C8H8B2F4 (P21/c): calculated and measured properties

Volume. Calculations give 9.27 Å³/atom with r2SCAN+rVV10. In the lab it is 10.03 Å³/atom (150 K, diffraction).